Computed values

In2Al2NAs3 (P-4m2); GFN1-xTB (tight binding); average volume per atom 20.9 A^3/atom
SnCoGe (F-43m); AM05; D(E) averaged from about 0.2 eV below to about 0.2 eV above E_F 0.523 states/eV per atom; average electron speed at the Fermi level 5.689 10⁵ m/s; G_VRH 37.63 GPa; Young's modulus E in the Hill approximation 102.4 GPa; elastic tensor component C11 188.8 GPa; elastic tensor component C12 88.67 GPa
AuPd₄ (Immm), +0.5% biaxial strain parallel to (010); HSEsol; D(E) averaged from about 0.2 eV below to about 0.2 eV above E_F 0.915 states/eV per atom; strain energy E_s 0.136 meV per atom; half-trace of the in-plane stress tensor (compression negative) 0.445 GPa
MoSrAsO₆ (P312); PBEsol; elastic tensor component C33 106.6 GPa; elastic tensor component C44 35.09 GPa; Poisson's ratio (Hill) 0.313; longitudinal wave velocity of the polycrystalline aggregate 5.692 km/s; transverse wave speed c_T in a polycrystalline solid 2.969 km/s; Debye characteristic temperature from elastic data 417.0 K
Ca₂RbCl₅ (Immm), +1.2% shear deformation between [010] and [100]; HSE06; calculated direct gap E_g,dir 6.149 eV; strain energy E_s 0.086 meV per atom; shearing stress (τ) 0.083 GPa
In4Al3NP6 (R3m); mTASK; calculated E_g 0.93 eV
IrPd₇ (Fm3̄m); MACE-MPA-0 (machine-learned potential) (remark: without LO-TO splitting); ω_max(Γ) 215 cm^-1
Cu₂NiRh (Fm3̄m), in the RhNiZn₂ lattice; PBEsol; net spin moment 0.32 μB per atom
Cu₂Ge (P6̄2m); HSE06; D(E) averaged from about 0.2 eV below to about 0.2 eV above E_F 0.209 states/eV per atom
epsilon-Ag3Sn (Pmmn), -1.5% uniaxial strain along [010]; r2SCAN+SOC (remark: doubtful); D(E) averaged from about 0.2 eV below to about 0.2 eV above E_F 0.256 states/eV per atom
KScTe₂ (P3̄m1); r2SCAN; formation enthalpy -1.48 eV/atom
MgCu₂SiSe₂Te₂ (C2); r2SCAN+rVV10; average volume per atom 24.4 A^3/atom
PbCaSr₂Te₄ (P2/m), +0.5% strain applied along the [001] axis; evGW0@r2SCAN; calculated direct gap E_g,dir 3.162 eV
AlCu (Pm3̄m), +1.6% biaxial strain parallel to (001); rSCAN; average volume per atom 12.8 A^3/atom [expt.: unstrained AlCu (C2/m): volume 14.03 Å³/atom (diffraction)]
Fe₂Pb₂OS₂F₂ (I4/mmm), -3% (001) biaxial strain, out-of-plane dimension fixed; HISS; net spin moment 0.89 μB per atom
ordered SnZnS₁.₅Se₀.₅ (P3m1); HSE06; formation enthalpy -0.52 eV/atom
Ga₂Ti₆N (I4/mmm); MACE-MPA-0 (machine-learned potential) (remark: doubtful); G_VRH 52.10 GPa; Young's modulus E in the Hill approximation 138.7 GPa; elastic tensor component C11 163.3 GPa; elastic tensor component C12 123.7 GPa; elastic tensor component C44 97.16 GPa; Poisson's ratio (Hill) 0.331
AgLaAlCa (P4mm), in the CaMgLaAg lattice; PBEsol (remark: doubtful); D(E) averaged from about 0.2 eV below to about 0.2 eV above E_F 0.709 states/eV per atom; average electron speed at the Fermi level 2.499 10⁵ m/s
TaRhCu4 (F-43m); r2SCAN (remark: doubtful: two programs disagree under PBEsol); intraband plasma frequency ω_p (isotropic average) 2.357 eV
TaSi (P6̄m2); vdW-DF; average volume per atom 16.6 A^3/atom
CsLuRuH6 (F-43m); r2SCAN+D3(BJ)-ATM; average volume per atom 12.3 A^3/atom
In₂AuNi (R3m); PBEsol; average volume per atom 18.7 A^3/atom
Zn₂GaGe (R3m); r2SCAN; basal-plane resistivity scaling figure of merit (ρ_0λ) 9.640 10⁻¹⁶ Ω m²; (ρλ)_c 5.479 10⁻¹⁶ Ω m²
Rb3NaAuICl2 (Pm), +2.25% shear strain between [100] and [010]; PBEsol; strain energy E_s 0.333 meV per atom; shearing stress (τ) 0.132 GPa
cinnabar (HgS) (P3221), -1.6% biaxial strain in the (11-20) plane; r2SCAN+D3(BJ); average volume per atom 23.6 A^3/atom [expt.: unstrained HgS (P3221): volume 23.55 Å³/atom (diffraction)]
ordered K₀.₅Na₀.₅Mg₀.₅Zn₀.₅P (Pmm2); r2SCAN; calculated E_g 1.38 eV
beryllium hydride (I4̄2d), -3.6% strain applied along the [100] axis; r2SCAN; length of lattice vector c 6.111 angstrom; density 0.782 g/cm^3; mean nearest-neighbour distance 1.422 angstrom; shortest bond length from H to its first coordination sphere 1.420 angstrom; longest center-to-vertex distance in the H coordination polyhedron 1.427 angstrom; avg. transverse strain ε_T 0.226 % [expt.: unstrained BeH2 (amorphous): density 0.65 g/cm³ (298 K)]
titanium ditelluride (P6₃mc); r2SCAN+rVV10 (remark: without LO-TO splitting); ω_max(Γ) 279 cm^-1
KNaBa2Br6 (R3), +0.75% biaxial strain in the (0001) plane; PBEsol; lowest Γ-point phonon frequency excluding acoustic modes (imaginary reported as negative) 39.77 cm^-1; relative permittivity ε_r (electronic contribution, averaged over directions) 2.879; n_avg (long-wavelength limit, mean over directions) 1.697; linear birefringence (e-ray index minus o-ray index) -0.013
ZnAu₂Ba₂ (Immm), in the Ba₂Rh₂Zn lattice; PBEsol; D(E) averaged from about 0.2 eV below to about 0.2 eV above E_F 0.539 states/eV per atom; intraband plasma frequency ω_p (isotropic average) 3.874 eV; orientation-averaged ρλ product 18.11 10⁻¹⁶ Ω m²
WHf₃CN₃ (Amm2); vdW-DF3-opt1; D(E) averaged from about 0.2 eV below to about 0.2 eV above E_F 0.316 states/eV per atom
Ni₄CuRh₃ (P4/mmm); PBEsol; formation enthalpy 0.05 eV/atom